Computed values

Q: What does r2SCAN give for GeSb2 (#62)?
A: The cell volume per atom is 32.5 Å^3/atom.

When BaCu2O2 (I41/amd) is measured, the volume is 16.48 Å³/atom (diffraction).
Task: estimate the r2SCAN result for BaCu2O2 (#12).
Answer: cell volume per atom 17.9 Å^3/atom

Q: What does r2SCAN+rVV10 give for YI (R-3m)?
A: The cell volume per atom is 35.4 Å^3/atom.

When Ca3GeN (Pm-3m) is measured, the volume is 21.53 Å³/atom (diffraction).
Q: What does r2SCAN+rVV10 give for Ca3GeN (#62)?
A: The cell volume per atom is 22.0 Å^3/atom.

Task: estimate the r2SCAN+rVV10 result for In2TaBrF6 (#147).
Answer: cell volume per atom 20.8 Å^3/atom

Task: estimate the rev-vdW-DF2 result for In(NO2)Cl2 (#63).
Answer: cell volume per atom 21.2 Å^3/atom

Q: What does r2SCAN give for ZrSiO (#129)?
A: The cell volume per atom is 13.2 Å^3/atom.

Measurements on Sc3In (P63/mmc) find a volume of 23.13 Å³/atom (diffraction).
Task: estimate the PBE result for Sc3In (#225).
Answer: cell volume per atom 23.3 Å^3/atom

Q: What does PBEsol give for Li3Al3(BO3)4 (#220)?
A: The cell volume per atom is 12.5 Å^3/atom.

Measurements on ScCu (Pm-3m) find a volume of 17.26 Å³/atom (diffraction).
Q: What does r2SCAN give for B2 ScCu?
A: The cell volume per atom is 16.9 Å^3/atom.

In experiments on Pt5Ga3 (Cmmm), the volume is 14.74 Å³/atom (diffraction).
Q: What does r2SCAN give for Pt5Ga3 (#65)?
A: The cell volume per atom is 14.9 Å^3/atom.

Q: What does r2SCAN+rVV10 give for ZrGeSb (#129)?
A: The cell volume per atom is 21.0 Å^3/atom.

Q: What does r2SCAN give for Mg2Cd (#141)?
A: The cell volume per atom is 21.4 Å^3/atom.

As measured, TiCo3 (Pm-3m) has a volume of 11.38 Å³/atom (diffraction).
Q: What does r2SCAN give for L12 TiCo3 (Pm-3m)?
A: The cell volume per atom is 11.5 Å^3/atom.

Task: estimate the r2SCAN result for ThMgIr (P-62m).
Answer: cell volume per atom 21.8 Å^3/atom

Q: What does r2SCAN give for Hf4H3 (R-3m)?
A: The cell volume per atom is 13.7 Å^3/atom.